Relaxed structures from a DFT study of interstitial Ar in BN (F-43m)

They can include metastable forms and reference structures, such as a clean host or a free molecule. Learned potentials proposed many of the starting structures, and made any amorphous part.

A periodic cell (ArB64N64), relaxed in r2SCAN with forces of up to 0.32 eV/Å left:
129
Lattice="-7.2194 0 7.2194 0 7.2194 7.2194 -7.2194 7.2194 0" pbc="T T T"
B -1.834 3.61 1.797
Ar -6.394 6.365 1.794
N -2.736 2.706 2.689
N -4.585 4.558 2.688
N -8.104 8.075 2.687
N -6.336 6.313 3.384
B -1.82 1.793 3.582
B -3.648 3.62 3.583
B -0.028 3.605 3.595
B -1.836 5.413 3.595
B -3.628 7.209 3.622
B -5.451 9.034 3.621
B -5.4 5.371 3.801
B -7.282 7.255 3.811
N -4.537 2.712 4.484
N -2.742 4.509 4.485
N -9.946 8.122 4.485
N -8.15 9.918 4.486
N -6.34 4.441 4.585
N -8.218 6.319 4.586
N -4.47 6.312 4.586
N -6.348 8.19 4.587
B -3.625 1.814 5.373
B -5.441 3.589 5.426
B -1.842 3.598 5.373
B -7.261 5.398 5.442
B -3.616 5.416 5.427
B -0.038 5.403 5.383
B -9.071 7.219 5.428
B -5.427 7.233 5.444
B -1.834 7.217 5.403
B -7.245 9.045 5.429
B -3.635 9.026 5.417
B -5.443 10.826 5.404
N -6.34 2.723 6.292
N -8.157 4.503 6.331
N -4.533 4.506 6.312
N -9.943 6.32 6.295
N -6.342 6.313 6.319
N -2.748 6.313 6.292
N -11.734 8.144 6.262
N -8.155 8.128 6.316
N -4.531 8.129 6.33
N -9.954 9.926 6.287
N -6.348 9.916 6.296
N -8.172 11.706 6.263
B -5.412 1.876 7.14
B -1.902 5.385 7.142
B -10.796 7.241 7.148
B -7.268 10.769 7.15
B -7.246 3.606 7.216
B -3.636 3.609 7.203
B -9.054 5.416 7.217
B -5.437 5.409 7.215
B -7.249 7.22 7.212
B -3.635 7.217 7.215
B -9.053 9.025 7.203
B -5.444 9.026 7.217
B -1.826 9.019 7.218
B -3.638 10.832 7.217
N -11.639 6.381 8.017
N -13.485 8.272 8.004
N -6.409 11.613 8.017
N -8.295 13.457 8.005
N -8.147 2.705 8.118
N -9.958 4.516 8.116
N -6.343 4.51 8.115
N -8.151 6.32 8.115
N -4.539 6.316 8.115
N -9.937 8.139 8.1
N -6.349 8.123 8.114
N -2.731 8.117 8.116
N -11.738 9.949 8.097
N -8.167 9.908 8.101
N -4.544 9.932 8.114
N -9.976 11.709 8.098
B -12.377 7.515 8.779
B -7.542 12.347 8.781
B -7.212 1.816 9.003
B -5.432 3.613 9.013
B -10.852 5.445 9.006
B -7.247 5.415 9.015
B -3.641 5.405 9.012
B -9.051 7.226 9.013
B -5.443 7.221 9.015
B -1.845 7.182 9.001
B -7.254 9.022 9.015
B -3.637 9.026 9.012
B -10.825 9.057 9.013
B -9.086 10.795 9.014
B -5.473 10.826 9.005
N -8.148 4.513 9.912
N -9.954 6.324 9.917
N -6.344 6.316 9.915
N -8.152 8.123 9.916
N -4.54 8.124 9.911
N -11.721 8.159 9.926
N -13.554 9.93 9.917
N -9.955 9.925 9.923
N -6.352 9.929 9.916
N -11.758 11.731 9.917
N -8.188 11.693 9.928
N -9.958 13.528 9.918
B -5.441 5.414 10.819
B -7.248 7.221 10.815
B -3.636 7.221 10.814
B -9.05 9.023 10.828
B -5.443 9.028 10.814
B -10.858 10.832 10.827
B -7.238 10.819 10.842
B -9.062 12.643 10.84
N -8.153 6.317 11.712
N -9.952 8.126 11.727
N -6.346 8.126 11.713
N -11.754 9.929 11.726
N -8.154 9.923 11.729
N -13.564 11.726 11.713
N -9.956 11.727 11.728
N -11.753 13.536 11.714
B -5.434 7.228 12.603
B -7.244 9.027 12.625
B -9.054 10.826 12.638
B -10.854 12.634 12.624
N -8.148 8.12 13.523
N -9.953 9.924 13.536
N -11.758 11.73 13.522
N -13.562 13.533 13.483
B -7.227 7.2 14.389
B -12.671 12.646 14.386

A periodic cell (ArB140N140, charge +2), relaxed in r2SCAN with forces of up to 0.18 eV/Å left:
281
Lattice="0 -10.829 -7.2194 10.829 7.2194 0 7.2194 0 10.829" pbc="T T T"
N 9.93 -4.48 -6.355
N 0.907 -9.917 -6.325
N 2.71 -8.117 -6.321
B 3.614 -9.017 -5.423
B 1.807 -7.216 -5.417
B 5.411 -7.22 -5.421
B 7.21 -5.416 -5.421
B 9.028 -3.597 -5.42
B 10.833 -1.797 -5.418
N 2.718 -9.917 -4.52
N 0.905 -8.121 -4.515
N 4.516 -8.12 -4.518
N 2.709 -6.317 -4.515
N 6.321 -6.32 -4.516
N 4.516 -4.514 -4.513
N 8.133 -4.521 -4.511
N 6.321 -2.711 -4.511
N 9.932 -2.708 -4.515
B 1.813 -9.016 -3.618
B 3.613 -7.217 -3.616
B 7.209 -7.228 -3.619
B 1.807 -5.417 -3.616
B 5.415 -5.416 -3.613
B 9.017 -5.405 -3.602
B 3.614 -3.613 -3.613
B 7.222 -3.61 -3.61
B 10.843 -3.596 -3.619
B 5.419 -1.812 -3.608
B 9.027 -1.805 -3.612
B 10.831 -0.002 -3.615
N 2.713 -8.12 -2.712
N 6.321 -8.123 -2.707
N 4.517 -6.319 -2.712
N 8.135 -6.344 -2.707
N 2.711 -4.515 -2.713
N 6.328 -4.519 -2.712
N 9.957 -4.523 -2.708
N 4.519 -2.713 -2.711
N 8.129 -2.715 -2.71
N 11.742 -2.706 -2.711
N 6.319 -0.908 -2.709
N 9.928 -0.909 -2.714
N 8.12 0.896 -2.712
N 11.733 0.898 -2.714
B 3.62 -9.01 -1.805
B 5.413 -7.216 -1.804
B 3.616 -5.416 -1.816
B 7.215 -5.41 -1.796
B 1.812 -3.614 -1.818
B 5.424 -3.613 -1.813
B 9.022 -3.604 -1.797
B 12.663 -3.566 -1.791
B 3.619 -1.815 -1.805
B 7.221 -1.809 -1.808
B 10.831 -1.807 -1.812
B 5.418 -0.008 -1.802
B 9.02 -0.011 -1.817
B 12.637 -0.003 -1.816
B 7.216 1.795 -1.809
B 10.829 1.794 -1.821
B 8.88 -7.266 -1.7
B 10.879 -5.268 -1.7
N 4.515 -8.114 -0.898
N 2.712 -6.32 -0.913
N 6.316 -6.316 -0.897
N 9.921 -6.31 -0.862
N 4.525 -4.514 -0.916
N 8.126 -4.515 -0.902
N 2.718 -2.712 -0.914
N 6.322 -2.711 -0.908
N 9.928 -2.707 -0.901
N 13.55 -2.686 -0.893
N 0.905 -0.897 -0.911
N 4.518 -0.908 -0.905
N 8.12 -0.909 -0.909
N 11.734 -0.912 -0.915
N 6.316 0.896 -0.906
N 9.923 0.888 -0.92
N 8.115 2.699 -0.915
N 11.735 2.7 -0.916
N 9.929 4.512 -0.908
N 8.051 -8.141 -0.832
N 11.755 -4.438 -0.832
B 5.405 -9.02 0.012
B 3.611 -7.214 0.002
B 7.182 -7.217 0.042
B 5.415 -5.41 0.001
B 9.015 -5.403 0.03
B 12.654 -5.389 0.048
B 3.638 -3.609 -0.028
B 7.217 -3.61 0.001
B 10.831 -3.57 0.042
B 14.445 -3.597 0.011
B 1.83 -1.786 -0.037
B 5.422 -1.807 -0.008
B 9.017 -1.81 -0.004
B 12.637 -1.794 0.008
B 3.619 0.004 -0.009
B 7.213 -0.011 -0.011
B 10.823 -0.028 -0.03
B 5.41 1.8 -0.008
B 9.002 1.777 -0.04
B 12.643 1.794 -0.03
B 7.194 3.603 -0.028
B 10.833 3.606 -0.048
B 9.019 5.423 -0.024
N 6.295 -8.117 0.926
N 4.51 -6.312 0.908
N 8.112 -6.313 0.917
N 11.735 -6.307 0.915
N 2.739 -4.512 0.862
N 6.316 -4.512 0.904
N 9.926 -4.5 0.917
N 13.546 -4.496 0.925
N 4.521 -2.706 0.893
N 8.119 -2.711 0.901
N 11.733 -2.684 0.926
N 15.338 -2.7 0.912
N 2.717 -0.896 0.89
N 6.317 -0.907 0.897
N 9.92 -0.91 0.895
N 13.537 -0.894 0.91
N 4.514 0.903 0.895
N 8.113 0.891 0.889
N 11.728 0.869 0.861
N 6.31 2.703 0.891
N 9.909 2.685 0.851
N 8.091 4.509 0.861
N 11.752 4.528 0.853
B 10.798 1.716 1.694
B 8.939 3.578 1.693
B 12.721 3.637 1.695
B 10.861 5.5 1.695
B 7.21 -9.016 1.817
B 5.404 -7.214 1.822
B 9.018 -7.214 1.819
B 3.619 -5.411 1.802
B 7.215 -5.41 1.817
B 10.826 -5.406 1.82
B 5.419 -3.608 1.802
B 9.019 -3.606 1.815
B 12.635 -3.596 1.824
B 16.242 -3.602 1.807
B 3.632 -1.791 1.784
B 7.215 -1.813 1.8
B 10.823 -1.799 1.816
B 14.436 -1.799 1.816
B 1.823 0.023 1.784
B 5.415 -0.001 1.793
B 9.005 -0.024 1.786
B 12.63 -0.007 1.804
B 7.198 1.788 1.783
N 11.786 2.65 2.512
N 9.873 4.566 2.51
N 6.312 -9.914 2.706
N 8.118 -8.117 2.712
N 6.31 -6.311 2.716
N 9.925 -6.313 2.712
N 4.509 -4.508 2.708
N 8.117 -4.509 2.714
N 11.731 -4.505 2.715
N 15.341 -4.505 2.709
N 6.313 -2.71 2.706
N 9.922 -2.703 2.714
N 13.535 -2.698 2.72
N 4.518 -0.897 2.7
N 8.111 -0.912 2.703
N 11.725 -0.894 2.716
N 15.33 -0.895 2.72
N 6.311 0.896 2.699
N 9.915 0.891 2.688
N 13.524 0.914 2.714
N 8.112 2.698 2.685
N 13.547 4.521 2.687
N 11.743 6.328 2.686
B 10.83 3.609 2.774
B 7.225 -10.802 3.586
B 9.028 -9.015 3.607
B 7.217 -7.214 3.615
B 10.829 -7.216 3.61
B 5.413 -5.411 3.616
B 9.022 -5.412 3.615
B 12.63 -5.412 3.612
B 7.216 -3.611 3.613
B 10.825 -3.607 3.617
B 14.438 -3.604 3.616
B 5.411 -1.81 3.606
B 9.015 -1.812 3.611
B 12.629 -1.802 3.62
B 16.241 -1.797 3.616
B 3.643 0.034 3.604
B 7.186 -0.034 3.606
B 10.814 -0.012 3.609
B 14.435 0.003 3.62
B 8.933 1.714 3.585
B 5.418 1.81 3.603
B 12.641 1.796 3.622
B 14.45 3.619 3.604
B 12.725 5.505 3.585
Ar 10.828 3.61 4.449
N 8.12 -6.315 4.514
N 11.733 -6.315 4.511
N 6.312 -4.511 4.516
N 9.926 -4.511 4.515
N 13.537 -4.511 4.515
N 4.507 -2.705 4.515
N 8.116 -2.709 4.516
N 11.729 -2.705 4.517
N 15.34 -2.703 4.518
N 6.298 -0.919 4.513
N 9.916 -0.905 4.517
N 13.529 -0.896 4.519
N 17.143 -0.899 4.516
N 8.063 0.845 4.513
N 4.53 0.92 4.511
N 11.701 0.914 4.517
N 15.333 0.909 4.517
N 13.523 2.735 4.516
N 13.595 6.376 4.512
N 9.644 2.427 4.699
N 12.013 4.795 4.699
B 7.219 -5.415 5.416
B 10.829 -5.414 5.414
B 5.416 -3.613 5.419
B 9.022 -3.613 5.416
B 12.633 -3.61 5.417
B 7.209 -1.818 5.418
B 10.826 -1.811 5.42
B 14.438 -1.804 5.42
B 5.414 0.001 5.419
B 8.994 -0.042 5.431
B 12.635 -0.008 5.429
B 16.243 0.002 5.418
B 7.18 1.781 5.43
B 14.443 1.8 5.427
B 14.477 5.441 5.43
B 10.778 1.661 5.52
B 12.776 3.659 5.52
N 8.121 -4.514 6.317
N 6.312 -2.712 6.322
N 9.925 -2.711 6.319
N 8.107 -0.92 6.328
N 11.729 -0.908 6.323
N 15.341 -0.904 6.317
N 6.303 0.896 6.329
N 13.531 0.904 6.32
N 17.146 0.9 6.317
N 15.341 2.707 6.324
N 15.353 6.328 6.33
N 9.902 0.832 6.387
N 11.733 2.703 6.357
N 13.605 4.536 6.388
B 7.219 -3.617 7.218
B 9.022 -1.818 7.225
B 7.212 -0.006 7.23
B 14.44 -0.006 7.221
B 12.64 1.794 7.246
B 16.246 1.798 7.218
B 16.251 5.415 7.229
B 10.827 -0.039 7.259
B 9.001 1.785 7.266
B 10.826 3.612 7.262
B 14.473 3.611 7.259
N 8.12 -2.714 8.122
N 6.316 -0.901 8.129
N 9.926 -0.924 8.139
N 8.11 0.896 8.141
N 11.731 0.892 8.133
N 9.918 2.703 8.136
N 13.541 2.706 8.131
N 17.146 2.701 8.12
N 15.358 4.514 8.142
B 7.224 -1.804 9.017
B 9.026 -0.003 9.029
B 10.829 1.801 9.033
B 12.632 3.61 9.03
B 16.249 3.604 9.022
B 14.443 5.42 9.034
N 9.928 0.903 9.926
N 11.73 2.707 9.925
N 13.529 4.515 9.92

A periodic cell (ArB64N64, charge -2), relaxed in r2SCAN with forces of up to 0.87 eV/Å left:
129
Lattice="-7.2194 0 7.2194 0 7.2194 7.2194 -7.2194 7.2194 0" pbc="T T T"
B -3.591 1.81 1.785
B -5.425 3.644 1.784
N -2.698 2.717 2.689
N -4.519 4.537 2.688
N -6.344 6.325 2.722
N -8.129 8.11 2.722
B -3.631 0.012 3.628
B -7.223 3.605 3.627
B -3.608 3.627 3.595
B -5.429 5.438 3.605
B -7.23 7.224 3.612
B -9.016 9.026 3.605
B -5.414 9.041 3.63
B -9.056 5.398 3.658
N -4.503 2.732 4.488
N -6.313 4.529 4.505
N -2.708 4.527 4.501
N -8.134 6.32 4.525
N -4.513 6.325 4.518
N -9.926 8.142 4.505
N -6.324 8.13 4.525
N -8.129 9.942 4.518
B -3.597 1.829 5.413
B -9.029 3.62 5.413
B -5.406 3.638 5.413
B -1.814 3.628 5.427
B -10.835 5.426 5.413
B -7.222 5.422 5.413
B -3.608 5.421 5.427
B -9.033 7.233 5.413
B -5.418 7.227 5.417
B -7.229 9.036 5.417
B -3.615 9.028 5.417
B -5.426 10.84 5.417
N -6.336 2.777 6.246
N -11.68 8.119 6.245
N -8.127 4.523 6.312
N -4.513 4.523 6.314
N -9.932 6.328 6.312
N -6.32 6.325 6.317
N -2.696 6.324 6.335
N -8.129 8.133 6.318
N -4.514 8.127 6.322
N -9.932 9.942 6.313
N -6.328 9.941 6.32
N -8.129 11.758 6.335
B -5.748 1.488 6.94
B -10.831 3.623 7.21
B -7.199 3.614 7.202
B -9.029 5.425 7.208
B -5.412 5.41 7.219
B -7.226 7.228 7.214
B -3.598 7.218 7.223
B -10.841 7.256 7.202
B -9.046 9.041 7.218
B -5.418 9.037 7.216
B -7.237 10.856 7.224
B -10.88 10.794 7.264
B -9.109 12.564 7.323
Ar -7.445 14.225 7.651
N -8.094 2.699 8.098
N -9.931 4.523 8.108
N -6.313 4.517 8.116
N -8.128 6.327 8.111
N -4.515 6.318 8.123
N -11.755 6.361 8.1
N -9.939 8.14 8.116
N -6.321 8.133 8.113
N -2.686 8.103 8.115
N -8.137 9.939 8.122
N -4.512 9.943 8.107
N -10.01 11.663 8.13
N -6.352 11.77 8.114
N -11.66 10.014 8.202
N -13.257 8.417 8.37
N -8.551 13.121 8.576
B -9.012 3.606 9.002
B -10.848 5.443 9.002
B -7.217 5.412 9.008
B -9.043 7.238 9.008
B -5.409 7.227 9.011
B -7.227 9.046 9.011
B -10.861 9.071 9.023
B -12.602 10.813 9.023
B -12.605 7.33 9.052
B -14.345 9.069 9.051
B -9.062 10.808 9.057
B -7.323 12.549 9.149
B -10.865 12.612 9.057
B -9.124 14.351 9.148
N -8.127 4.517 9.909
N -9.939 6.328 9.909
N -6.317 6.32 9.903
N -8.134 8.137 9.903
N -4.501 8.141 9.899
N -6.313 9.954 9.899
N -11.691 8.132 9.994
N -9.934 9.922 9.956
N -13.542 9.982 9.994
N -8.136 11.643 10.033
N -11.752 11.741 9.957
N -10.031 13.539 10.033
B -7.218 3.622 10.837
B -9.033 5.423 10.803
B -5.416 5.414 10.82
B -10.832 7.237 10.839
B -7.218 7.236 10.778
B -9.04 9.039 10.819
B -5.396 9.058 10.772
B -10.842 10.831 10.844
N -6.293 8.161 11.604
N -8.133 6.323 11.685
N -9.95 8.125 11.714
N -8.136 9.968 11.681
N -13.55 11.724 11.714
N -11.706 13.538 11.681
N -11.736 9.938 11.754
N -9.946 11.729 11.761
B -5.316 7.231 12.514
B -7.222 9.14 12.514
B -7.218 5.413 12.577
B -9.043 7.237 12.577
N -8.177 8.256 13.255
N -13.42 13.498 13.258
N -9.928 9.932 13.534
N -11.741 11.745 13.534
B -6.816 7.641 13.574
B -8.988 9.019 14.401
B -12.653 12.686 14.401

A periodic cell (ArB140N140, charge -2), relaxed in r2SCAN:
281
Lattice="0 -10.829 -7.2194 10.829 7.2194 0 7.2194 0 10.829" pbc="T T T"
N 9.906 -4.437 -6.411
N 0.906 -9.906 -6.332
N 2.711 -8.119 -6.314
B 3.616 -9.028 -5.404
B 1.807 -7.222 -5.412
B 5.422 -7.222 -5.41
B 7.219 -5.417 -5.423
B 9.021 -3.588 -5.435
B 10.831 -1.799 -5.419
N 2.721 -9.917 -4.511
N 0.904 -8.12 -4.515
N 4.523 -8.119 -4.509
N 2.712 -6.32 -4.512
N 6.327 -6.32 -4.512
N 4.518 -4.515 -4.511
N 8.128 -4.508 -4.527
N 6.321 -2.708 -4.514
N 9.925 -2.697 -4.525
B 1.816 -9.036 -3.611
B 3.62 -7.226 -3.609
B 7.241 -7.228 -3.598
B 1.808 -5.423 -3.611
B 5.43 -5.421 -3.613
B 9.067 -5.421 -3.649
B 3.618 -3.616 -3.609
B 7.234 -3.614 -3.619
B 10.857 -3.612 -3.629
B 5.422 -1.809 -3.611
B 9.028 -1.807 -3.618
B 10.829 -0.007 -3.615
N 2.717 -8.125 -2.709
N 6.328 -8.121 -2.691
N 4.525 -6.322 -2.712
N 8.148 -6.349 -2.707
N 2.716 -4.521 -2.713
N 6.339 -4.521 -2.718
N 9.964 -4.525 -2.727
N 4.529 -2.717 -2.712
N 8.134 -2.714 -2.715
N 11.747 -2.708 -2.713
N 6.322 -0.906 -2.708
N 9.928 -0.908 -2.715
N 8.115 0.899 -2.71
N 11.734 0.893 -2.714
B 3.627 -9.02 -1.792
B 5.428 -7.22 -1.796
B 3.627 -5.424 -1.817
B 7.248 -5.429 -1.811
B 10.941 -5.364 -1.776
B 1.815 -3.622 -1.809
B 5.441 -3.619 -1.82
B 9.051 -3.628 -1.817
B 12.695 -3.606 -1.799
B 3.625 -1.826 -1.796
B 7.232 -1.811 -1.811
B 10.843 -1.822 -1.815
B 5.42 -0.005 -1.795
B 9.024 -0.008 -1.814
B 12.642 -0.015 -1.815
B 7.211 1.801 -1.804
B 10.829 1.791 -1.814
B 8.913 -7.327 -1.66
N 4.522 -8.113 -0.888
N 2.72 -6.333 -0.923
N 6.32 -6.313 -0.894
N 9.918 -6.345 -0.873
N 4.545 -4.518 -0.931
N 8.139 -4.522 -0.909
N 2.735 -2.72 -0.92
N 6.335 -2.714 -0.913
N 9.933 -2.708 -0.903
N 13.552 -2.668 -0.863
N 0.906 -0.892 -0.912
N 4.525 -0.911 -0.899
N 8.126 -0.906 -0.905
N 11.735 -0.914 -0.913
N 6.322 0.897 -0.894
N 9.922 0.889 -0.916
N 8.114 2.699 -0.908
N 11.739 2.69 -0.924
N 9.921 4.512 -0.912
N 7.992 -8.137 -0.757
N 11.745 -4.445 -0.822
B 5.4 -9.022 0.029
B 3.618 -7.219 0.003
B 5.429 -5.413 -0.007
B 9.037 -5.429 0.003
B 12.644 -5.396 0.028
B 3.658 -3.618 -0.041
B 7.234 -3.618 -0.008
B 10.843 -3.588 0.029
B 14.44 -3.597 0.02
B 1.83 -1.793 -0.04
B 5.431 -1.81 -0.003
B 9.028 -1.811 -0.002
B 12.643 -1.794 0.014
B 3.618 -0.003 0.005
B 7.224 -0.005 0.006
B 10.831 -0.021 -0.019
B 5.416 1.8 0.008
B 9.02 1.796 -0.013
B 12.653 1.782 -0.037
B 7.202 3.608 -0.013
B 10.838 3.61 -0.042
B 9.007 5.431 -0.029
B 7.164 -7.216 0.068
N 2.785 -4.538 0.803
N 11.763 4.533 0.782
N 4.522 -6.318 0.902
N 8.111 -6.311 0.929
N 11.726 -6.315 0.921
N 6.327 -4.513 0.9
N 9.925 -4.508 0.918
N 13.537 -4.495 0.931
N 4.539 -2.709 0.883
N 8.125 -2.714 0.901
N 11.73 -2.681 0.933
N 15.332 -2.696 0.929
N 2.722 -0.897 0.89
N 6.325 -0.907 0.903
N 9.923 -0.903 0.906
N 13.539 -0.89 0.916
N 4.516 0.901 0.905
N 8.125 0.899 0.907
N 11.731 0.864 0.858
N 6.319 2.702 0.907
N 9.921 2.696 0.86
N 8.086 4.512 0.859
N 6.279 -8.114 0.95
B 10.841 1.785 1.739
B 9.008 3.62 1.739
B 12.765 3.594 1.658
B 10.82 5.541 1.66
B 7.201 -9.015 1.824
B 5.399 -7.214 1.828
B 9.018 -7.219 1.818
B 3.628 -5.415 1.787
B 7.22 -5.411 1.816
B 10.827 -5.413 1.811
B 5.42 -3.61 1.8
B 9.024 -3.611 1.811
B 12.63 -3.596 1.821
B 16.233 -3.599 1.814
B 3.628 -1.797 1.806
B 7.219 -1.814 1.806
B 10.826 -1.792 1.82
B 14.43 -1.793 1.822
B 1.821 0.014 1.805
B 5.413 -0.004 1.814
B 9.022 0.004 1.821
B 12.629 0.004 1.805
B 7.229 1.8 1.822
N 11.869 2.655 2.415
N 9.878 4.649 2.414
N 13.596 4.486 2.63
N 11.711 6.376 2.63
N 6.304 -9.899 2.704
N 8.115 -8.114 2.718
N 6.31 -6.311 2.721
N 9.924 -6.315 2.719
N 4.518 -4.515 2.7
N 8.118 -4.509 2.719
N 11.726 -4.506 2.719
N 15.324 -4.5 2.704
N 6.315 -2.714 2.71
N 9.922 -2.705 2.719
N 13.527 -2.693 2.724
N 4.522 -0.9 2.711
N 8.111 -0.919 2.712
N 11.723 -0.891 2.721
N 15.325 -0.889 2.726
N 6.314 0.894 2.712
N 9.92 0.909 2.735
N 13.535 0.91 2.703
N 8.135 2.702 2.732
B 11.236 4.014 2.738
B 12.301 5.079 3.319
B 7.216 -10.788 3.576
B 9.025 -9.018 3.612
B 7.214 -7.213 3.617
B 10.829 -7.22 3.615
B 5.406 -5.407 3.614
B 9.022 -5.414 3.616
B 12.629 -5.412 3.612
B 7.211 -3.61 3.617
B 10.825 -3.606 3.618
B 14.429 -3.599 3.614
B 5.388 -1.818 3.62
B 9.014 -1.808 3.622
B 12.623 -1.791 3.621
B 16.232 -1.789 3.616
B 7.163 -0.057 3.626
B 10.814 0.014 3.627
B 14.424 0.014 3.617
B 5.431 1.809 3.626
B 12.621 1.843 3.577
B 14.43 3.629 3.596
B 3.616 0.001 3.659
B 8.925 1.704 3.731
Ar 10.6 3.378 4.055
N 8.12 -6.314 4.519
N 11.734 -6.317 4.516
N 6.309 -4.511 4.521
N 9.925 -4.513 4.52
N 13.532 -4.507 4.513
N 4.498 -2.708 4.517
N 8.113 -2.714 4.525
N 11.726 -2.703 4.522
N 15.326 -2.689 4.512
N 6.279 -0.941 4.53
N 9.911 -0.911 4.533
N 13.52 -0.887 4.521
N 17.137 -0.891 4.515
N 8.002 0.779 4.541
N 4.553 0.939 4.526
N 11.689 0.921 4.522
N 15.326 0.914 4.517
N 13.514 2.74 4.498
N 13.671 6.451 4.614
N 12.032 4.815 4.759
N 9.474 2.257 4.993
B 7.212 -5.414 5.418
B 10.833 -5.417 5.417
B 5.391 -3.606 5.42
B 9.02 -3.613 5.423
B 12.634 -3.608 5.416
B 7.194 -1.826 5.434
B 10.823 -1.805 5.428
B 14.429 -1.792 5.416
B 5.401 -0.005 5.441
B 12.612 0.02 5.418
B 16.233 0.009 5.416
B 14.411 1.826 5.41
B 12.676 3.72 5.447
B 14.432 5.469 5.425
B 8.983 -0.056 5.467
B 7.173 1.771 5.467
B 10.714 1.691 5.562
N 8.12 -4.517 6.323
N 6.304 -2.721 6.335
N 9.924 -2.716 6.329
N 11.731 -0.913 6.332
N 15.334 -0.895 6.316
N 13.52 0.912 6.318
N 17.14 0.903 6.319
N 11.696 2.698 6.349
N 15.33 2.707 6.324
N 8.095 -0.942 6.354
N 6.291 0.887 6.359
N 13.591 4.525 6.401
N 15.363 6.324 6.367
N 9.903 0.767 6.462
B 7.211 -3.62 7.227
B 9.017 -1.828 7.244
B 14.43 0.006 7.216
B 12.611 1.813 7.225
B 16.233 1.804 7.217
B 10.817 3.603 7.232
B 16.24 5.416 7.244
B 10.825 -0.061 7.288
B 7.202 -0.014 7.251
B 8.985 1.769 7.289
B 14.447 3.621 7.25
N 8.118 -2.724 8.133
N 6.312 -0.906 8.148
N 11.733 0.886 8.148
N 13.53 2.702 8.136
N 17.141 2.698 8.124
N 9.928 -0.946 8.165
N 8.098 0.885 8.166
N 9.912 2.694 8.152
N 15.349 4.51 8.151
B 7.218 -1.805 9.031
B 9.023 -0.01 9.042
B 10.826 1.798 9.037
B 12.624 3.61 9.026
B 16.24 3.607 9.029
B 14.43 5.421 9.031
N 9.929 0.899 9.935
N 11.731 2.704 9.937
N 13.522 4.513 9.925

A periodic cell (ArB64N64, charge -1, net moment 1 μB), relaxed in r2SCAN with forces of up to 0.20 eV/Å left:
129
Lattice="-7.2194 0 7.2194 0 7.2194 7.2194 -7.2194 7.2194 0" pbc="T T T"
B -3.606 1.79 1.829
B -0.004 1.806 1.802
B -5.431 3.616 1.828
B -1.809 3.609 1.812
B -3.615 5.413 1.812
B -5.416 7.216 1.803
N -2.704 2.712 2.711
N -4.509 4.515 2.711
N -6.321 6.313 2.698
N -8.129 8.122 2.695
B -5.408 1.814 3.629
B -1.812 1.802 3.608
B -7.22 3.638 3.634
B -3.61 3.61 3.62
B -5.418 5.411 3.607
B -1.81 5.412 3.62
B -10.802 7.22 3.634
B -7.232 7.212 3.591
N -4.507 2.718 4.533
N -6.324 4.504 4.5
N -2.71 4.51 4.519
N -8.145 6.294 4.466
N -4.513 6.314 4.501
N -9.939 8.116 4.503
N -6.321 8.121 4.474
N -8.128 9.928 4.5
B -3.61 1.806 5.417
B -5.418 3.613 5.418
B -7.246 5.348 5.358
B -3.615 5.418 5.419
B -9.091 7.193 5.356
B -5.425 7.226 5.377
B -1.813 7.218 5.417
B -7.217 9.018 5.378
B -9.024 10.824 5.42
B -7.224 12.629 5.417
N -6.384 6.174 6.211
N -8.264 8.057 6.209
N -4.376 8.185 6.212
N -6.257 10.066 6.211
N -6.322 2.706 6.316
N -8.143 4.486 6.307
N -4.517 4.517 6.317
N -9.956 6.298 6.306
N -2.714 6.318 6.319
N -11.733 8.12 6.317
N -9.927 9.924 6.32
N -8.124 11.728 6.319
B -7.534 6.907 6.951
B -5.109 9.333 6.953
B -9.024 1.812 7.217
B -5.417 1.804 7.217
B -10.809 3.633 7.221
B -7.229 3.604 7.217
B -3.612 3.612 7.216
B -12.631 5.416 7.218
B -9.052 5.39 7.221
B -5.449 5.41 7.212
B -1.811 5.411 7.218
B -10.836 7.211 7.218
B -3.61 7.249 7.213
B -0.003 7.218 7.217
Ar -6.32 8.117 7.186
B -9.028 8.995 7.211
B -7.194 10.828 7.212
N -8.126 2.707 8.123
N -9.931 4.512 8.125
N -6.328 4.506 8.122
N -11.735 6.316 8.121
N -8.162 6.28 8.14
N -4.553 6.353 8.108
N -13.539 8.12 8.118
N -9.934 8.115 8.12
N -2.705 8.128 8.121
N -11.733 9.924 8.114
N -8.088 9.889 8.111
N -4.48 9.961 8.139
N -9.93 11.73 8.112
N -6.315 11.734 8.12
N -8.125 13.536 8.114
B -5.416 3.612 9.017
B -7.211 5.407 9.048
B -3.63 5.429 9.004
B -9.035 7.232 9.047
B -1.812 7.217 9.018
N -6.315 8.126 8.955
B -10.828 9.023 9.02
B -9.012 10.813 9.006
B -7.224 12.629 9.018
B -5.398 7.199 9.254
B -7.242 9.044 9.252
N -8.133 4.505 9.93
N -9.936 6.308 9.929
N -11.732 8.12 9.918
N -13.54 9.931 9.917
N -9.927 9.929 9.91
N -11.732 11.733 9.909
N -8.129 11.729 9.91
N -9.933 13.53 9.909
N -6.318 6.217 10.02
N -8.224 8.123 10.019
N -4.414 8.117 10.022
N -6.324 10.029 10.021
B -7.223 3.614 10.827
B -10.828 7.218 10.826
B -7.234 7.208 10.849
B -12.63 9.032 10.81
B -10.824 10.837 10.797
B -9.036 12.625 10.798
B -9.056 9.019 10.852
B -12.64 12.605 10.852
N -9.924 8.125 11.72
N -6.32 8.12 11.74
N -11.713 9.947 11.685
N -8.132 9.932 11.738
N -13.535 11.738 11.72
N -9.93 11.729 11.712
N -11.728 13.529 11.739
N -8.136 6.305 11.753
B -5.417 7.217 12.633
B -10.769 9.048 12.577
B -7.225 9.023 12.632
B -9.025 10.826 12.63
B -12.612 10.892 12.576
B -10.833 12.634 12.629
N -8.127 8.12 13.537
N -9.905 9.945 13.525
N -11.716 11.757 13.525
N -13.539 13.533 13.536
